Simulation summary

With HSE06, corrected for spin-orbit coupling, we obtain for SbAs [R3m] a calculated band gap of 0.00 eV. Experimentally, it has a band gap of 0 eV (metallic, no gap).
With HSE06, we obtain for KAl<sub>3</sub>S<sub>2</sub>O<sub>14</sub>H<sub>6</sub> [R-3m] a calculated band gap of 7.69 eV.
With r²SCAN, we obtain for calcite-type cobalt carbonate a calculated least direct gap of 1.77 eV.
Calculations on K2NiF4-type ZrBa<sub>2</sub>S<sub>4</sub> with PBE0 yield a volume of 27.8 Å³/atom.
With r2SCAN0, we obtain for demicheleite-(Cl) (BiSCl) [Pnma] a calculated band gap of 3.62 eV. Experiment gives BiSCl (Pnma) a band gap of 1.9 eV (powder).
With CAM-B3LYP, we obtain for rock-salt BaTe [Fm-3m] (on the r2SCAN+rVV10 structure) a calculated band gap of 4.94 eV.
With r2SCAN+D4, we obtain for spinel CdYb<sub>2</sub>S<sub>4</sub> a spin moment of Yb of 0.75 μB.
With LDA, we obtain for rhombohedral cesium germanium chloride [R3m] a volume of 27.3 Å³/atom.
Calculations on chalcopyrite copper aluminum ditelluride with r2SCAN+rVV10 yield an energy of formation of -0.40 eV/atom.
Calculations on cadmium chloride (CdCl<sub>2</sub>) [R-3m] with vdW-DF2 (remark: without LO-TO splitting) yield a top optical phonon of 209 cm-1.
Calculations on TbMnO3 [Pnma] with LAK yield an energy of formation of -3.05 eV/atom.
Calculations on rock-salt TaC [Fm-3m] with HSE06 yield an energy of formation of -0.70 eV/atom. When it is measured, the formation enthalpy is -34.2 kcal/mol (NaCl type, 298 K).
With MS2, we obtain for La<sub>5</sub>Si<sub>3</sub> [I4/mcm] a volume of 27.3 Å³/atom. In experiments on it, the volume is 28.05 Å³/atom (diffraction).
With LAK, we obtain for 2-manganese tetraphosphide a volume of 14.9 Å³/atom. In the lab, it shows a volume of 14.61 Å³/atom (diffraction).
With vdW-DF2, we obtain for InPd [Pm-3m] a longitudinal speed of sound of 3.19 km/s, a transverse speed of sound of 1.25 km/s and a Debye temperature of 154 K.
Calculations on cryolite-type potassium hexafluoroyttrate [P2<sub>1</sub>/c] with PET-MAD, harmonic, on a structure that the potential relaxed and DFT didn't (remark: without LO-TO splitting) yield a top optical phonon of 465 cm-1.
With r2SCAN, corrected for spin-orbit coupling, we obtain for FeBiBa<sub>2</sub>S<sub>5</sub> [Pnma] an energy of formation of -1.40 eV/atom.
Calculations on EuLi<sub>2</sub>GeS<sub>4</sub> [I-42m] with PBE yield an energy of formation of -1.23 eV/atom.
With RPBE, we obtain for villiaumite (sodium fluoride) a volume of 14.0 Å³/atom. Measurements on it find a volume of 12.44 Å³/atom (303 K, diffraction).
With HSE06, we obtain for o-Fe<sub>7</sub>C<sub>3</sub> [Pnma] (remark: it relaxed far from the starting structure; in its own antiferromagnetic order) a net moment of 0.00 μB/atom.
With r2SCAN+D3, we obtain for delta-SnAu a volume of 22.6 Å³/atom. As measured, it has a volume of 22.35 Å³/atom (diffraction).
Calculations on Ag2Nb(S2)(P2S6) [Pnma] with PBE0 yield a calculated band gap of 3.42 eV.
With PBE+D3, we obtain for orthorhombic iodine (remark: of the electrons alone, at long wavelengths) a refractive index of 3.89 and a birefringence of 3.45. As measured, it has a refractive index of 3.34 (at 1800 nm).
With HSEsol, we obtain for tolbachite (CuCl2) [C2/m] a lattice constant a of 6.883 Å, a lattice constant b of 3.273 Å, a lattice constant c of 6.966 Å and a cell angle β of 117.90 degrees. Experiment gives it a = 6.904, b = 3.3, c = 6.824 Å (298 K, powder X-ray diffraction, on the paper's own axes).
With PBE, we obtain for TaPbSe<sub>2</sub> [P-6m2] a net moment of 0.00 μB/atom.
Calculations on olivine-type Cd2GeO4 [Pnma] (on the r2SCAN structure) with PBE0 yield a calculated band gap of 3.52 eV. When it is measured, the band gap is 3.15 eV (powder, photoelectrolysis spectra).
With PBE0, we obtain for B1 silver chloride an electronic permittivity of 4.06. When it is measured, the electronic permittivity is 4 (table mostly at 300 K).
Calculations on cesium carbonate (Cs<sub>2</sub>CO<sub>3</sub>) [P2<sub>1</sub>/c] with PBE yield a calculated band gap of 3.09 eV.
Calculations on Pb<sub>3</sub>BiP<sub>3</sub>O<sub>12</sub> [Cc] with PBE0 yield a lattice constant a of 10.492 Å, a lattice constant b of 14.808 Å, a lattice constant c of 9.069 Å and a cell angle β of 125.27 degrees.
Calculations on skutterudite Ru<sub>4</sub>LaP<sub>12</sub> with revPBE yield an elastic constant C33 of 282 GPa, an elastic constant C44 of 101 GPa and an elastic constant C66 of 101 GPa.
Calculations on lithium fluoride (LiF) [Fm-3m] (r2SCAN-optimized structure) with r2SCAN with independent particles and r2SCAN's gap, at long wavelengths yield a refractive index of 1.41 and a birefringence of 0.000. Experimentally, LiF (Fm-3m) has a refractive index of 1.327 (at 5000 nm).
Calculations on tetragonal Nd$_4$InSbS$_9$ [P4$_3$2$_1$2] with PBEsol yield a lattice constant a of 10.036 Å and a lattice constant c of 27.713 Å. In the lab, it shows a = 10.072, c = 27.829 Å (293 K, diffraction).